Calculated properties

PET-MAD (a learned potential that was trained on r2SCAN), at its own relaxed structure and not DFT's gives calcium fluoride (CaF2) (No. 225) a volume of 14 Å³ per atom. Measurements on it find a volume of 13.59 Å³/atom (diffraction).
SCAN gives cadmium indium sulfide (CdIn2S4) (No. 227) a calculated band gap of 1.7 eV. Experiment gives CdIn2S4 (Fd-3m) a band gap of 2.2 eV (spinel, 298 K, indirect).
LDA gives K2S (Fm-3m) an energy of formation of -1.1 eV per atom. In the lab, it shows a formation enthalpy of -380.7 kJ/mol (298 K).
PBE+D3 predicts that AsSe3Tl3 (No. 160) has a bulk modulus of 23 GPa.
r²SCAN predicts that bixbyite In2O3 (No. 206) (on the r2SCAN+rVV10 structure) (remark: of the electrons alone, at long wavelengths) has a refractive index of 2.07 and a birefringence of 0.000. Measurements on In2O3 (Ia-3) find a refractive index of 2.08 (cubic, Tl2O3 type, at 589.3 nm).
r2SCANh gives antifluorite Li2Se a volume of 18 Å³ per atom. Experiment gives it a volume of 18.05 Å³/atom (diffraction).
r2SCAN with independent particles and HSE06's gap, where absorption reaches 1 per μm predicts that cubic AsB (No. 216) (on the r2SCAN structure) (remark: by direct transitions alone, 2.28 eV above the indirect gap) has a calculated optical gap of 4.11 eV. In experiments on it, the band gap is 1.83 eV (zincblende, single crystal, UV-Vis transmission).
r2SCAN+D4 gives lanthanum boride (LaB4) (No. 127) a volume of 11 Å³ per atom. As measured, it has a volume of 11.21 Å³/atom (diffraction).
r²SCAN predicts that tetragonal CsO2 has a net moment of 0.0 μB per atom.
r2SCANh predicts that β-BFe has a spin moment of Fe of 2.59 μB. Measurements on it find an ordered moment of 1.1 μB (for Fe, 4 K, magnetisation).
LAK gives orthoferrite FeO3Sm (remark: 4f levels left out) a calculated band gap of 2.1 eV. When it is measured, the optical gap is 2.06 eV.
BLYP gives sodium antimonide (NaSb) (No. 14) a volume of 32 Å³ per atom. As measured, it has a volume of 29.80 Å³/atom (diffraction).
LAK gives perovskite BaZrS3 (Pnma) a lattice constant a of 7.208 Å, a lattice constant b of 10.115 Å and a lattice constant c of 7.089 Å. Measurements on it find a = 7.06, b = 9.981, c = 7.025 Å (on the paper's own axes).
LAK predicts that the Ce-Ni-Al compound CeNi2Al3 (No. 191) (remark: in its own antiferromagnetic order) has a net moment of 0.0 μB per atom.
B3LYP gives marokite (CaMn2O4) a lattice constant a of 3.221 Å, a lattice constant b of 10.111 Å and a lattice constant c of 9.717 Å. When it is measured, a = 3.127, b = 9.899, c = 9.627 Å (2 K, diffraction, on the paper's own axes).
PBE0 predicts that AsK3Nb2Se11 (No. 9) has a lattice constant a of 15.114 Å, a lattice constant b of 13.373 Å, a lattice constant c of 10.074 Å and a cell angle β of 99.43 degrees.